Calculations on YMnCoC₂ (I4̄m2, tetragonal) with DFT (r2SCAN) yield a largest spin moment within a sphere of 1.08 μB.
With r2SCAN+rVV10, we obtain for UO₂I (Cmcm, orthorhombic) a largest spin moment within a sphere of 0.87 μB.
With r2SCAN+U+rVV10, we obtain for CsKMn2Br6 (C2/c) a largest spin moment within a sphere of 4.40 μB and a best other order less best altermagnet of -0.1 meV per magnetic atom.
With r2SCAN+U, we obtain for Mg₆ZnVO₈ (P4/mmm, tetragonal) a largest spin moment within a sphere of 2.21 μB.
With DFT (r2SCAN), we obtain for Cu₄NiSi₂S₇ (P1, triclinic) a largest spin moment within a sphere of 1.25 μB.
Calculations on MgMnAu6 (C2/m) with DFT (r2SCAN) yield a largest spin moment within a sphere of 4.34 μB.
Calculations on FeRh₂Ir₈ (C2/m, monoclinic) with DFT (r2SCAN) yield a largest spin moment within a sphere of 3.19 μB.
With r2SCAN+U, we obtain for Ca2CoTiO6 (P21/c) a largest spin moment within a sphere of 0.96 μB and a best other order less best altermagnet of -0.9 meV per magnetic atom.
With r2SCAN+U, we obtain for ZnCoF6 (P-31c) a largest spin moment within a sphere of 0.92 μB and a best other order less best altermagnet of -0.4 meV per magnetic atom.
With r2SCAN+U, we obtain for Sr₄CrMoO₈ (C2/m, monoclinic) a largest spin moment within a sphere of 2.30 μB.
Calculations on FrHgCmSe3 (Cmcm) with r2SCAN+rVV10 yield a largest spin moment within a sphere of 6.75 μB and a best other order less best altermagnet of -4.7 meV per magnetic atom.
Calculations on Tl2ScPuSe4 (P2/m) with r2SCAN+rVV10 yield a largest spin moment within a sphere of 4.80 μB.
Calculations on V₆Cr₂Ga (C2/m, monoclinic) with DFT (r2SCAN) yield a largest spin moment within a sphere of 1.76 μB.
With DFT (r2SCAN), we obtain for W₂CoRh (P4/mmm, tetragonal) a largest spin moment within a sphere of 1.45 μB.
With DFT (r2SCAN), we obtain for Ag2PdF5 (C2/c) a largest spin moment within a sphere of 0.52 μB, a mean spin splitting in the top 1 eV of filled states of 0.007 eV, a mean spin splitting in the bottom 1 eV of empty states of 0.009 eV and a best other order less best altermagnet of -0.1 meV per magnetic atom.
With r2SCAN+U+rVV10, we obtain for Cs2MnGeCl6 (Fm-3m) a largest spin moment within a sphere of 4.46 μB.
Calculations on potassium hexafluorotechnetate(IV) (K₂TcF₆) (P3̄m1, trigonal) with DFT (r2SCAN) yield a largest spin moment within a sphere of 1.72 μB.
With DFT (r2SCAN), we obtain for Mn₂SiB₂ (Cmmm, orthorhombic) a largest spin moment within a sphere of 2.34 μB.
With r2SCAN+U+rVV10, we obtain for CsLiFe2Br8 (C2/m) a largest spin moment within a sphere of 3.89 μB.
Calculations on beta-iron phosphate with r2SCAN+U yield a largest spin moment within a sphere of 3.85 μB. Experiment gives FePO4 (Pnma) an ordered moment of 4.15 μB (for Fe, at 2 K, by neutron diffraction, on a powder).
Calculations on CaTi2Sb2O (P4/mmm) with DFT (r2SCAN) yield a largest spin moment within a sphere of 0.45 μB.
Calculations on Li6IrO6 (R-3) with DFT (r2SCAN) yield a largest spin moment within a sphere of 1.19 μB.
With DFT (r2SCAN), we obtain for YTi₅ (P6̄2m, hexagonal) a largest spin moment within a sphere of 0.76 μB, a mean spin splitting in the top 1 eV of filled states of 0.020 eV and a mean spin splitting in the bottom 1 eV of empty states of 0.023 eV.
Calculations on SrBi₃Fe₃TiO₁₂ (R3, rhombohedral) with r2SCAN+U yield a largest spin moment within a sphere of 3.95 μB.
Calculations on Pu₂OBr₃ (C2/m, monoclinic) with r2SCAN+rVV10 yield a largest spin moment within a sphere of 4.62 μB.
With DFT (r2SCAN), we obtain for La₃Mn₂C₆ (P6₃/m, hexagonal) a largest spin moment within a sphere of 3.83 μB and a best other order less best altermagnet of -14 meV per magnetic atom.
Calculations on Ag₃CrF₈ (C222, orthorhombic) with r2SCAN+U yield a largest spin moment within a sphere of 2.22 μB.
Calculations on Ca₂FeNi₃Ge₄ (P4̄m2, tetragonal) with DFT (r2SCAN) yield a largest spin moment within a sphere of 2.62 μB.
Calculations on Ca₂MnO₃ (I4/mmm, tetragonal) with r2SCAN+U yield a largest spin moment within a sphere of 4.28 μB.
With r2SCAN+rVV10, we obtain for Li(O2)4 (P2/m) a largest spin moment within a sphere of 0.52 μB.
With DFT (r2SCAN), we obtain for Y₄Co₃Cu (Pmm2, orthorhombic) a largest spin moment within a sphere of 1.52 μB.
With r2SCAN+U, we obtain for Ba3CaLa2Cu6O13 (Cm) a largest spin moment within a sphere of 0.58 μB, a mean spin splitting in the top 1 eV of filled states of 0.021 eV, a mean spin splitting in the bottom 1 eV of empty states of 0.043 eV and a best other order less best altermagnet of 0.5 meV per magnetic atom.